Computed values

DFT-r2SCAN gives AuCo₂Y₅ [I4/mcm, No. 140] a largest atomic moment of 1.23 μB, a magnetisation of 0.00 T, a size of the spin polarisation at Fermi level of 0.00 % and a lead of parallel spins over the best other order of -32 meV per magnetic atom.

r2SCANh gives wolframite InTaO4 [P2/c] (remark: without LO-TO splitting) a top optical phonon of 835 cm-1. Measurements on it find a highest zone-centre phonon of 829 cm⁻¹ (powder, Raman scattering).

Boltzmann transport with scattering in proportion to the density of states (r2SCAN's bands fitted to HSE06's, with spin-orbit coupling) gives K₂Ni₃Se₄ [Fddd, No. 70] (temperature: 600, bands: hse06, doping: 19) a Seebeck coefficient with 10¹⁹ electrons per cm³ at 600 K, with scattering in proportion to the density of states of -463 μV/K and a Seebeck coefficient with 10¹⁹ holes per cm³ at 600 K, with scattering in proportion to the density of states of 441 μV/K.

r2SCAN+rVV10 predicts that RbNbB2O6 [Pmn21] has a shear modulus of 29 GPa and a Young's modulus of 73 GPa.

DFT-r2SCAN predicts that FLaPo [P6₃/mmc, No. 194] has a lattice thermal conductivity along a at 300 K by the Boltzmann equation in r2SCAN of 2.91 W/(m K), a lattice thermal conductivity along b at 300 K by the Boltzmann equation in r2SCAN of 2.91 W/(m K), a lattice thermal conductivity along c at 300 K by the Boltzmann equation in r2SCAN of 3.34 W/(m K), a free path beyond which half of the heat is carried at 300 K by the Boltzmann equation in r2SCAN of 15.4 nm, a mean lattice thermal conductivity with one isotope of each element at 300 K by the Boltzmann equation in r2SCAN of 3.05 W/(m K) and a share of the heat-carrying phonons' scattering that is by four-phonon collisions at 300 K by the Boltzmann equation in r2SCAN of 10.9 %.

DFT-r2SCAN gives AgGa5S8 [P-42m] a volume of 21.8 Å³/atom.

r2SCAN+rVV10 predicts that Ba₂Sb₂Sr [P2₁/c, No. 14] has an energy of formation of -1.24 eV/atom.

DFT-r2SCAN predicts that the (110) surface of Cu2SiTe3 [Cc] (remark: may be polar) has a surface energy of 0.43 J/m2.

DFT-HSE06 gives Cu2GaBSe4 [I-4] a calculated least direct gap of 2.12 eV, a density of 5.57 g/cm³ and an energy above competing phases of 9 meV/atom.

DFT-r2SCAN gives Mg₃MoN₄ [Pmn2₁, No. 31] a static permittivity of 9.6.

r2SCAN with the gap of HSE06, with independent particles gives Ba₃GeO₅ [I4/mcm, No. 140] a highest principal long-wave refractive index of 1.88 and an energy of the single oscillator that stands for its dispersion of 10.2 eV.

DFT-HSE06 predicts that Cl₂OPd₂ [I4₁/amd, No. 141] has an energy of formation of -0.62 eV/atom.